How well do first-principles methods describe Er2Pt (Pnma)?

Volume: calculated: r²SCAN 23.93 Å³/atom | measured: 23.92 Å³/atom (diffraction)